DFT results

Calculations on Ta2WMo2Si3 (C2/c, No. 15) with r²SCAN yield a lattice parameter a of 11.00 Å, a length of lattice vector b of 9.678 Å and a length of lattice vector c of 5.025 Å.
Calculations on Y2MnNi4P3 (P-4m2, No. 115) with r²SCAN yield a lattice parameter a of 3.857 Å and a length of lattice vector c of 9.652 Å.
With r²SCAN, we obtain for Br at the Te position (3-fold site) in Sb4Te3 (R-3m, No. 166) (site fraction 1/12) a lattice parameter a of 4.338 Å, a length of lattice vector c of 42.82 Å, an average of the 3 shortest interatomic distances from the doping site of 3.095 Å and a relative change in mean atomic volume of -0.350 %.
Calculations on MgZrTa2O8 (P2) with r²SCAN yield a lattice parameter a of 4.803 Å, a length of lattice vector b of 5.701 Å and a length of lattice vector c of 5.097 Å.
Calculations on Ti at the vanadium position in VZrCN (R-3m, No. 166) (site fraction 1/8) with GGA-PBEsol yield a lattice parameter a of 3.104 Å, a length of lattice vector c of 30.17 Å, an average of the 6 shortest interatomic distances from the doping site of 2.148 Å and a relative change in mean atomic volume of 0.890 %.
Calculations on S at the C position in vanadium aluminium carbide MAX phase (P6_3/mmc, No. 194) (site fraction 1/8) with r²SCAN yield a lattice parameter a of 2.926 Å, a length of lattice vector c of 13.12 Å, an average of the 6 shortest interatomic distances from the doping site of 2.155 Å and a relative change in mean atomic volume of 2.994 %.
Calculations on Sn at the Cr position in rhombohedral perovskite lanthanum orthochromite (site fraction 1/8) with r²SCAN yield a lattice parameter a of 5.584 Å, a length of lattice vector c of 13.41 Å, an average of the 6 shortest interatomic distances from the doping site of 2.046 Å and a relative change in mean atomic volume of 2.763 %.
Calculations on Ga at the Pt position (next to 4 Al and 8 Pt) in ScPt6Al (P4/mmm, No. 123) (site fraction 1/24) with r²SCAN yield a lattice parameter a of 3.967 Å, a length of lattice vector c of 7.741 Å, an average of the 12 shortest interatomic distances from the doping site of 2.750 Å and a relative change in mean atomic volume of -0.059 %.
With r²SCAN, we obtain for Sc2IrCo (Fm-3m, No. 225) a lattice parameter a of 6.372 Å.
With r²SCAN, we obtain for Ge substituting for B (6-fold site) in alpha-B (R-3m) (1 in 48) a lattice parameter a of 4.951 Å, a length of lattice vector c of 12.72 Å, an average of the 6 shortest interatomic distances from the doping site of 2.008 Å and a relative change in mean atomic volume of 3.276 %.
Calculations on DyCo2Ge2 (I4/mmm) with GGA-PBEsol yield a lattice parameter a of 3.909 Å, a length of lattice vector c of 9.983 Å, a crystallographic density Dx of 9.266 g/cm³, a nearest-neighbor distance averaged over all atoms of 2.452 Å and a minimum atomic pair distance r_min of 2.304 Å. In experiments on it, a = 3.97, c = 10.08 Å (powder X-ray diffraction).
Calculations on W at the Ta position in K3HfTa2O9 (P-3m1, No. 164) (site fraction 1/6) with r²SCAN yield a lattice parameter a of 5.704 Å, a length of lattice vector c of 6.990 Å, an average of the 6 shortest interatomic distances from the doping site of 1.929 Å and a relative change in mean atomic volume of -0.796 %.
With r²SCAN, we obtain for BaSn2O3 (Imma, No. 74) a lattice parameter a of 6.204 Å, a length of lattice vector b of 8.115 Å, a length of lattice vector c of 10.25 Å, a crystallographic density Dx of 5.442 g/cm³, a nearest-neighbor distance averaged over all atoms of 2.185 Å and a minimum atomic pair distance r_min of 2.070 Å.
With r²SCAN, we obtain for Cd at the Bi position in LaCu2BiO2Se2 (P4mm, No. 99) (site fraction 1/4) a lattice parameter a of 4.001 Å, a length of lattice vector c of 8.935 Å, an average of the 4 shortest interatomic distances from the doping site of 2.350 Å and a relative change in mean atomic volume of 0.776 %.
With r²SCAN, we obtain for Co4PdSe8 (I-4m2, No. 119) a lattice parameter a of 7.047 Å and a length of lattice vector c of 9.987 Å.
Calculations on dibarium silicate (P2_1/m, No. 11) with HSE yield a lattice parameter a of 5.843 Å, a length of lattice vector b of 5.721 Å and a length of lattice vector c of 7.789 Å.
Calculations on Be at the Si position in stannite Cu2ZnSiTe4 (I-42m, No. 121) (site fraction 1/5) with r²SCAN yield a lattice parameter a of 5.959 Å, a length of lattice vector c of 11.83 Å, an average of the 4 shortest interatomic distances from the doping site of 2.458 Å and a relative change in mean atomic volume of -1.163 %.
Calculations on Re at the Mo position in MoCoNi2Si5 (I-4m2, No. 119) (site fraction 1/5) with r²SCAN yield a lattice parameter a of 3.759 Å, a length of lattice vector c of 16.90 Å, an average of the 10 shortest interatomic distances from the doping site of 2.591 Å and a relative change in mean atomic volume of -0.244 %.
Calculations on Sb at the P position (site 6 of 6) in InGa2AlP4 (Amm2, No. 38) (site fraction 1/16) with r²SCAN yield a lattice parameter a of 3.964 Å, a length of lattice vector b of 7.935 Å, a length of lattice vector c of 22.47 Å, an average of the 4 shortest interatomic distances from the doping site of 2.596 Å and a relative change in mean atomic volume of 2.408 %.
Calculations on Ru at the In position (site 1 of 2) in c-diindium trioxide (site fraction 1/16) with r²SCAN yield a lattice parameter a of 10.12 Å, an average of the 6 shortest interatomic distances from the doping site of 2.074 Å and a relative change in mean atomic volume of -0.958 %.
Calculations on CaYIr (F-43m, No. 216) with r²SCAN yield a lattice parameter a of 6.785 Å, a crystallographic density Dx of 6.830 g/cm³, a nearest-neighbor distance averaged over all atoms of 2.938 Å and a minimum atomic pair distance r_min of 2.938 Å.
Calculations on Co at the Rh position (site 1 of 2) in Ca2Rh4NiB4 (Fmmm, No. 69) (site fraction 1/12) with r²SCAN yield a lattice parameter a of 5.456 Å, a length of lattice vector b of 9.317 Å, a length of lattice vector c of 11.18 Å, an average of the 4 shortest interatomic distances from the doping site of 2.094 Å and a relative change in mean atomic volume of -0.817 %.
With HSE, we obtain for cotunnite HfO2 (Pnma) a lattice parameter a of 5.533 Å, a length of lattice vector b of 3.318 Å and a length of lattice vector c of 6.468 Å.
With HSE, we obtain for Fe at the Nb position in B-diniobium pentoxide (C2/c, No. 15) (site fraction 1/8) a lattice parameter a of 12.62 Å, a length of lattice vector b of 4.852 Å, a length of lattice vector c of 5.514 Å, an average of the 6 shortest interatomic distances from the doping site of 1.871 Å and a relative change in mean atomic volume of -2.912 %.
Calculations on Au substituting for Cu in Ca2Pt3CuGa4 (P-4m2) (1 in 4) with r²SCAN yield a lattice parameter a of 4.269 Å, a length of lattice vector c of 10.26 Å, an average of the 4 shortest interatomic distances from the doping site of 2.590 Å and a relative change in mean atomic volume of 0.793 %.
Calculations on N at the C position (site 6 of 7) in Hf2Ta3Nb2C7 (I4mm, No. 107) (2.86% N-doped) with r²SCAN yield a lattice parameter a of 3.190 Å, a length of lattice vector c of 31.61 Å, an average of the 6 shortest interatomic distances from the doping site of 2.283 Å and a relative change in mean atomic volume of -0.102 %.
With r²SCAN, we obtain for monoclinic AlNbO4 (C2/m) a lattice parameter a of 12.13 Å, a length of lattice vector b of 3.767 Å and a length of lattice vector c of 6.482 Å. When it is measured, a = 12.156, b = 3.735, c = 6.489 Å (X-ray powder diffraction, on the paper's own axes).
With r²SCAN, we obtain for Sn at the Al position (site 2 of 2) in In3AlN4 (P3m1, No. 156) (12.5% Sn-doped) a lattice parameter a of 3.448 Å, a length of lattice vector c of 22.43 Å, an average of the 4 shortest interatomic distances from the doping site of 2.131 Å and a relative change in mean atomic volume of 1.148 %.
Calculations on Hg substituting for Cd (4-fold site) in Cd2OS (Pnma) (1 in 16) with r²SCAN yield a lattice parameter a of 5.791 Å, a length of lattice vector b of 3.721 Å, a length of lattice vector c of 13.98 Å, an average of the 2 shortest interatomic distances from the doping site of 2.262 Å and a relative change in mean atomic volume of -0.600 %.
Calculations on Y2CuNi3Ge4 (P-4m2, No. 115) with r²SCAN yield a lattice parameter a of 4.063 Å and a length of lattice vector c of 9.662 Å.
Calculations on Ge substituting for Sn in CuAlSnSe4 (I-4) (1 in 5) with r²SCAN yield a lattice parameter a of 5.605 Å, a length of lattice vector c of 11.07 Å, an average of the 4 shortest interatomic distances from the doping site of 2.401 Å and a relative change in mean atomic volume of -1.162 %.
With r²SCAN, we obtain for InGa3Al2As6 (P1, No. 1) a lattice parameter a of 5.740 Å, a length of lattice vector b of 7.021 Å and a length of lattice vector c of 8.130 Å.